First-principles data

| Formula | Symmetry | Case | Method | Remark | Result | lab value |
|---|---|---|---|---|---|---|
| β-Si2Sr | No. 141 | (1 1 0) surface, 7.8 Å thick film | DFT-PBEsol | - | surface energy 0.8 J/m² | - |
| CdI2-type Cl2Fe | - | isolated sheet, 4 layers thick | rev-vdW-DF2 | - | work function 5.7 eV | - |
| HLiS | No. 26 | - | DFT-r2SCAN | doubtful | lattice constant a 6.088 Å | a = 6.149, b = 3.938, c = 7.834 Å (diffraction, on the paper's own axes) |
| ordered PtGe0.5Si0.5 | - | (010)-oriented slab, thickness: approx. 12 Å, indexing: ordered cell, substitution: Pb for outermost Ge | optB88-vdW | - | work function 4.4 eV | - |
| body-centered cubic Ta | - | (1 1 0) surface, 9.3 Å thick film | DFT-PBEsol | - | surface energy 2.6 J/m² | Ta (Im-3m): mean surface energy = 2.5 J/m² (solid at melting point) |
| CHf2Sn MAX phase | - | N_C, 12.5% N doping | DFT-r2SCAN | - | lattice constant a 3.321 Å; lattice constant c 14.37 Å; mean distance from the doped site to its 6 nearest neighbours 2.272 Å; change in volume per atom -0.620 % | - |
| 2H-AlCuO2 | - | - | DFT-PBEsol | - | lattice constant a 2.851 Å; lattice constant c 11.29 Å | a = 2.858, c = 11.293 Å (diffraction) |
| Cr3HfN4 | No. 221 | Nb_Cr, site fraction 1/12 | DFT-PBEsol | not the ground state | spin polarisation near the Fermi level 30.11 %; largest spin moment on one atom 2.310 μB | - |
| HfO8TiZr2 | No. 65 | - | DFT-r2SCAN | - | lattice constant a 6.757 Å; lattice constant b 6.790 Å; lattice constant c 6.352 Å | - |
| ordered In0.5Ga0.5S | No. 186 | - | r2SCAN+D4 | - | computed smallest direct gap 1.507 eV | - |
| InP | - | (110)-oriented slab, ≈10 Å thick, P → Sb substitution at the outermost P sites | r2SCAN+rVV10 | - | electron affinity 4.0 eV | - |
| LaNi2SiGe | I4mm | (110) surface, 6.2 Å film | DFT-r2SCAN | - | density of states within about 0.2 eV of the Fermi level 0.576 states/eV per atom | - |
| As2Ga3Sb | No. 156 | Sn_Sb, site fraction 1/4 | LAK | doubtful: it includes the strain energy of another functional's geometry | substitution energy 0.9 eV | - |
| CaB2C2 | I4/mcm | - | DFT-PBE | - | lattice constant a 5.365 Å; lattice constant c 7.440 Å; density 2.659 g/cm³; mean distance to the nearest neighbour 1.774 Å; mean distance from Ca to its 16 nearest neighbours 2.766 Å | a = 5.373, c = 7.415 Å (X-ray powder diffraction) |
| ordered WS1.5Se0.5 | No. 25 | Re_W (site 3 of 4), site fraction 1/8 | PET-OMat-S (machine-learned potential) | doubtful: it includes the strain energy of another functional's geometry | substitution energy 1.2 eV | - |
| BInP2 | No. 115 | Sn_In, site fraction 1/8 | DFT-PBE | doubtful | lattice constant c 5.587 Å | - |
| CuPt-ordered In0.5Ga0.5Sb | No. 160 | (11-20) surface, 9.1 Å thick film | HSEsol | - | electron affinity 3.9 eV | - |
| CoHf2Ni3Si4 | No. 8 | (0 1 0) surface, 3.7 Å thick film | DFT-r2SCAN | doubtful: the cells may differ in a second way, such as a distortion that only some of them made, so their differences needn't come from the stated change | density of states at the Fermi level 0.468 states/eV per atom | - |
| MgO3Zn2 | No. 156 | - | HSEsol | - | computed smallest direct gap 2.792 eV | MgO3Zn2 (alloy, P63mc): band gap = 3.99 eV (film, optical transmission) |
| ordered AlSe0.5S0.5 | No. 187 | V_Al^0 (next to 1 Al and 3 S), +1.5% biaxial strain in the (0001) plane of the ordered structure, 32-atom supercell | PBE+D3 | - | largest spin moment on one atom 0.068 μB | - |
| C5GeSi5Sn | No. 6 | - | PET-MAD-S 1.6 (machine-learned potential) | - | bulk modulus 168 GPa | - |
| rock-salt NaCl | Fm-3m | (110) surface, 10.0 Å film | HSE06@PBE | - | electron affinity 1.7 eV | NaCl (Fm-3m): electron affinity = 0.5 eV (single crystal, from Ag vacuum threshold minus Ag contact barrier, internal photoemission threshold) |
| CNNb2 | No. 156 | (11-20) surface, 6.5 Å thick film | DFT-PBE | - | work function 3.8 eV | - |
| Ag2Y3 | No. 127 | - | RPBE | - | density of states within about 0.2 eV of the Fermi level 1.451 states/eV per atom | - |